Simulation summary

Compound, Space group, System, Method, Computed band gap [eV], expt.
BaFCl, "F-43m, no. 216", at 8 GPa, PBE0, 8.88, -
alpha-cristobalite-like CO2, "P41212, no. 92", -, PBEsol, 6.48, -
wurtzite MgO, -, on the lattice of ZnO, PBE+D3(BJ), 3.63, "unstrained MgO (rock-salt, Fm-3m): band gap 7.8 eV (approximate)"
SrPbTi2O6, Imm2, +1.5% uniaxial strain along [001], HSE06, 3.63, Pb0.5Sr0.5TiO3 (alloy): optical gap 3.55 eV (film)
WSeTe, "P-6m2, no. 187", +1.5% biaxial strain in the (0001) plane, rev-vdW-DF2, 0.34, -
SiCO4, C2, at 7.5 GPa, PBE0@PBE, 7.66, -
Pb2ZrTaO6, "P4/mmm, no. 123", -2.25% biaxial strain in the (001) plane, PBEsol, 0.00, -
Pd3Au, I4/mmm, -, r2SCAN+SOC, 0.00, -
KCrSe2, "R3m, no. 160", on the lattice of KTiSe2, PBEsol, 0.82, -
SnGeSi14, P-42m, +4.5% uniaxial strain along [001], r2SCAN, 0.35, -
MoCo2, "Fd-3m, no. 227", -0.75% uniaxial strain along [001], PBEsol, 0.00, -
Ni2SeS, P-6m2, -, RPBE, 0.00, -
HfSSe, -, "two-dimensional (2D) nanosheet, +2.4% biaxial strain in its plane", WC, 0.97, -
Sb3AlPAs3, "Pm, no. 6", -, PBE, 0.00, -
Sb2SeTe2, -, two-dimensional (2D) nanosheet, PBE, 0.63, -
WMoS4, "P-3m1, no. 164", -, PBE0, 1.94, "WMoS4 (alloy, P63/mmc): band gap 1.4 eV (photoluminescence at ambient conditions)"